Formula & Space group & System & Functional & Remark & Result & experimental value \\
\hline
Sn2Si3Ge5 & Cm & neutral Ge-on-Si antisite (Ge_Si) (site 1 of 2), 30-atom cell, from the pure elements & r2SCAN & - & ΔEf -0.03 eV & - \\
Pd (palladium) & - & (110) surface, 4.2 Å film & PBEsol & doubtful: it includes the strain energy of another functional's geometry & surface formation energy 1.99 J m⁻² & Pd (fcc, Fm-3m): mean surface energy = 2.1 J/m² \\
AgCuIn6 & C2/m & (110) surface, 7.8 Å film & PBE & - & average DOS within approximately ±0.2 eV of the Fermi level 0.415 states/eV per atom & - \\
Ni3S2 (nickel subsulfide) & - & slab model of the (10-11) surface, about 8 Å thick, with Cr for the outermost Ni & LDA & - & workfunction 4.19 eV & - \\
MoCu2Rh & P-6m2 & Mn substituting for Mo (Mn_Mo), 25% Mn & WC & - & average DOS within approximately ±0.4 eV of the Fermi level 0.869 states/eV per atom & - \\
Al3P2As & Imm2 & (100) surface, 3.9 Å film & LDA & - & CBM depth below vacuum 3.99 eV & - \\
M'-type lutetium tantalate & - & - & PBEsol & - & cell volume per atom 11.8 Å3/atom & volume = 11.92 Å³/atom (diffraction) \\
full-Heusler LiPd2Ge & - & neutral Li-on-Pd antisite (Li_Pd), 32-atom cell & r2SCAN & doubtful: the average over energy may be far from the value at the Fermi level itself, and can even change the other way & average DOS within approximately ±0.4 eV of the Fermi level 0.376 states/eV per atom & - \\
2H-WSSe & - & isolated sheet, 1 layer & PBE+D3(BJ) & - & cleavage energy 0.59 J m⁻² & - \\
rock-salt barium sulfide & Fm-3m & (001) surface, 9.6 Å film & PBE+D3(BJ) & - & surface formation energy 0.47 J m⁻² & - \\
alpha-Si3N4 & P31c & neutral N interstitial, 28-atom cell, Si-rich & WC & doubtful: it includes the strain energy of another functional's geometry & ΔEf 6.91 eV & - \\
Ti3VAl2C2 & P3m1 & Hf substituting for Ti (Hf_Ti) (site 3 of 3), 1 in 12 & PBEsol & - & substitution energy E_sub 0.36 eV & - \\
PtS2 (platinum disulfide) & Pa-3 & (111) surface, 10.1 Å film & r2SCAN & - & CBM depth below vacuum 6.15 eV & - \\
WMoC & P2_12_12 & - & PBE & doubtful: the average over energy may be far from the value at the Fermi level itself, and can even change the other way & average DOS within approximately ±0.4 eV of the Fermi level 0.527 states/eV per atom & - \\
AgInSe2 & P4/nmm & - & r2SCAN & - & average DOS within approximately ±0.2 eV of the Fermi level 0.286 states/eV per atom & - \\
AlGaN2 & Cm & - & PBE & - & arithmetic mean of the Voigt and Reuss shear moduli 111.4 GPa; Young's modulus (Voigt–Reuss–Hill average) 277.8 GPa; ν_VRH 0.247; Vickers hardness (empirical model) 16.82 GPa; speed of sound (longitudinal, polycrystalline) 8.470 km/s; polycrystalline shear wave velocity 4.908 km/s & - \\
3C-silicon carbide & F-43m & (110) surface, 10.8 Å film, hydrogen-capped & PBE & - & surface formation energy with respect to the bulk and H2 molecules -0.093 J m⁻² & - \\
white tin (tin) & - & (100) surface, 5.9 Å film & PBE & - & workfunction 3.91 eV & work function = 4.4 eV ((100) face) \\
tetragonal silicon disulfide & I-42d & (110) surface, 11.4 Å film & PBE+D3 & - & valence band maximum below the vacuum level 6.76 eV & - \\
AlN (aluminum nitride) & - & slab model of the (110) surface, about 11 Å thick, with Ga for the outermost Al & PW91 & - & valence band maximum below the vacuum level 5.92 eV & - \\
ZrGeO4 (zirconium germanate) & I-4m2 & (100) surface, 5.8 Å film & PBEsol & - & computed band gap 2.50 eV & - \\
Hf2ZrS3Se3 & Cm & isolated sheet, 3 layers & PBE+D3(BJ) & - & CBM depth below vacuum 5.18 eV & - \\
Cs2Pb2I5Br & I4/mmm & - & r2SCAN & - & formation energy per atom -1.36 eV per atom & - \\
W2Ga5 & P4/mbm & (100) surface, 9.1 Å film & PET-MAD-S 1.6 (machine-learned potential) & - & surface formation energy 1.64 J m⁻² & - \\